Computed values

Within TM, trigonal NbV₃W₂ in P3m1 is found to have a DOS near E_F (about ±0.4 eV) of 1.156 states/eV per atom and a ΔE_mix vs. P3̄m1 V₂W and P3̄m1 Nb₂W of 29.79 meV per atom. Within MACE-MPA-0 (machine-learned potential), PtNiAl2 in Cm is found to have a wavenumber of the lowest-lying optical phonon at the Brillouin zone centre (negative if imaginary) of 119.7 cm^-1. chalcopyrite ZnGeAs₂ (uniaxially strained by -2% along [100]) was studied in r²SCAN (remark: without LO-TO splitting), where its ω_max(Γ) equals 274 cm^-1. Measurements on unstrained ZnGeAs2 (I-42d) find a highest zone-centre phonon of 276 cm⁻¹ (room-temperature micro-Raman). tetragonal HfPtPdCu in I4̄m2 ((001) biaxial strain, ε_∥ = +2.4%, ε_⊥ = 0) was studied in MACE-MPA-0 (machine-learned potential), where its E(ε) − E(0) equals 21.09 meV per atom and its average in-plane stress (tensile positive) equals 8.398 GPa. Within PET-OMAD-S (machine-learned potential), pyrite-type PtBi₂ in Pa3̄ is found to have an atomic volume of 25.3 Å^3/atom. In the lab, it shows a volume of 25.09 Å³/atom (diffraction). tetragonal RuRh₃Pt₄ in P4/mmm (at the lattice parameters of RuRh₃Al₄) was studied in AM05, where its DOS near E_F (about ±0.2 eV) equals 1.307 states/eV per atom. Within PBEsol, tetragonal ordered SnS₀.₅Se₀.₅ in I4₁/amd (at 2 gigapascals) is found to have an atomic volume of 24.3 Å^3/atom. Within vdW-DF, monoclinic Ba₃SrCd₂S₆ in Cm is found to have an effective mass of electrons of 0.29 mₑ.